- rock-salt LaS: DFT (PBEsol) N(E) within ~0.2 eV of EF 0.538 states/eV per atom, Fermi-surface average of vF 7.339 10⁵ m/s, GH 43.77 GPa, aggregate Young's modulus Y (VRH) 113.1 GPa, elastic modulus C11 221.4 GPa, elastic modulus C12 25.17 GPa
- orthorhombic CrMnO4 in Cmmm: revPBE N(E) within ~0.2 eV of EF 0.313 states/eV per atom, spin polarisation of the electronic states near the Fermi level -72.90 %, largest local spin magnetic moment μ_spin 2.442 μB
- rhombohedral ordered Ge0.9Sn0.1 in R3m: DFT (PBE) (remark: doubtful) N(E) within ~0.2 eV of EF 0.039 states/eV per atom
- trigonal WMo2 in P-3m1, ε_[0001] = +2.4%, uniaxial: DFT (PBEsol) N(E) within ~0.2 eV of EF 0.553 states/eV per atom, Fermi-surface average of vF 7.639 10⁵ m/s, strain energy per atom 7.861 meV per atom, uniaxial normal stress (compression negative) 6.937 GPa
- ZrTa3N4 in R-3m, at 2 GPa: DFT (PBE) N(E) within ~0.2 eV of EF 0.410 states/eV per atom
- orthorhombic TiW2NbSi4 in Pmm2, under uniaxial strain of +2% in the [010] direction, other dimensions fixed: BLYP (remark: doubtful: it relaxed to a cell whose proportions differ from the given one's by over 8%) N(E) within ~0.2 eV of EF 0.587 states/eV per atom, strain energy per atom 4.630 meV per atom, uniaxial normal stress (compression negative) 4.517 GPa
- rhombohedral Si5C3Ge2 in R3m, P = 5 GPa: DFT (PBE) (remark: doubtful: the k-mesh, or the interpolation on it, may be too coarse) N(E) within ~0.2 eV of EF 0.200 states/eV per atom
- orthorhombic TaW2 in Fmmm: r2SCAN meta-GGA N(E) within ~0.2 eV of EF 0.427 states/eV per atom, Fermi-surface average of vF 7.793 10⁵ m/s
- B1 ZrN: RPBE N(E) within ~0.2 eV of EF 0.348 states/eV per atom, Fermi-surface average of vF 9.837 10⁵ m/s, GH 142.2 GPa, aggregate Young's modulus Y (VRH) 355.9 GPa, elastic modulus C11 501.5 GPa, elastic modulus C12 107.0 GPa [expt.: shear modulus = 153 GPa (rock salt, average shear modulus), Young's modulus = 510 GPa (fcc), C11 = 471 GPa (295 K, neutron scattering), C12 = 88 GPa (295 K, neutron scattering)]
- tetragonal Nb2Mo3 in I4/mmm: LAK N(E) within ~0.2 eV of EF 0.525 states/eV per atom
- monoclinic Co3Pt2Ni3 in Pm, ε_[010] = +1.5%, uniaxial: revPBE N(E) within ~0.2 eV of EF 1.145 states/eV per atom, spin polarisation of the electronic states near the Fermi level -71.16 %, largest local spin magnetic moment μ_spin 1.830 μB
- orthorhombic Ga4NAs3 in Cmmm, lattice parameters set to In4NAs3 values: DFT (PBE) N(E) within ~0.2 eV of EF 0.565 states/eV per atom